Computed values

formula  space group  case  method  remark  highest zone-center phonon frequency [cm-1]  experiment
orthorhombic FeWB4  Immm  -  HSE06  doubtful; without LO-TO splitting  969  -
γ-P3N5  Imm2  at 16 GPa  PBEsol  without LO-TO splitting  1199  -
trigonal HfSSe  P3m1  -  rVV10  without LO-TO splitting  307  -
tetragonal Cd2ZnSe3  I-4m2  at 6 GPa  PBEsol  without LO-TO splitting  238  -
SrHg2Ge2  I4/mmm  on the lattice of SrHg2In2  HSE06  without LO-TO splitting  115  -
zircon-type YVO4  -  -4.5% biaxial strain in the (001) plane, other dimensions held  r²SCAN  without LO-TO splitting  1001  unstrained YVO4 (I41/amd): highest zone-centre phonon = 891.1 cm⁻¹ (Raman)
hexagonal HgCdSSe  P63mc  -  PET-OMat-S (machine-learned potential)  without LO-TO splitting  261  -
cubic Hf3ZrO  Pm-3m  -  vdW-DF3-opt1  without LO-TO splitting  463  -
tetragonal CuAl3P2Se2  P-4m2  -  PBEsol  without LO-TO splitting  445  -
tetragonal In2Ga2BAs5  I-4m2  +4.5% uniaxial strain along [110]  PBEsol  without LO-TO splitting  496  -
orthorhombic CaLaSi2  Cmcm  -  HSE06  without LO-TO splitting  378  -
monoclinic KAg2PO3S  Cm  -  r²SCAN  without LO-TO splitting  1105  -
tetragonal TaRhNi2  I4/mmm  -  MACE-MPA-0 (machine-learned potential)  without LO-TO splitting  200  -
tetragonal Ga5As4Sb  I-4m2  on the lattice of In5As4Sb  GFN1-xTB (tight binding)  without LO-TO splitting  192  -
tetragonal ZnIn2Se4  P-42m  +2% biaxial strain in the (001) plane, other dimensions held  HISS  without LO-TO splitting  214  -
Mo3Co3Al2  R32  -  HSE06  without LO-TO splitting  335  -
Mg4CdZnO6  P2/m  -  PBEsol  without LO-TO splitting  605  -
Sc2RuCu2  I4/mmm  -  r²SCAN  doubtful; without LO-TO splitting  296  -
rhombohedral Cd4Mg3Se2Te5  R3m  -  r²SCAN  without LO-TO splitting  302  -
tetragonal YPd2Ge2  I4/mmm  -  HSE06  without LO-TO splitting  264  -
Al2S2IBr  Cm  +3.6% shear strain between [010] and [100]  PET-OMat-S+D3(BJ) (machine-learned potential)  without LO-TO splitting  481  -
monoclinic CuAgGa2Br8  C2  at 6 GPa  PBEsol  without LO-TO splitting  288  -
monoclinic Mn5Ir  C2/m  -  PBEsol  not the ground state; without LO-TO splitting  293  -
Ag2HgGeTe4  I-4  -0.75% biaxial strain in the (001) plane  MACE-MPA-0 (machine-learned potential)  without LO-TO splitting  173  -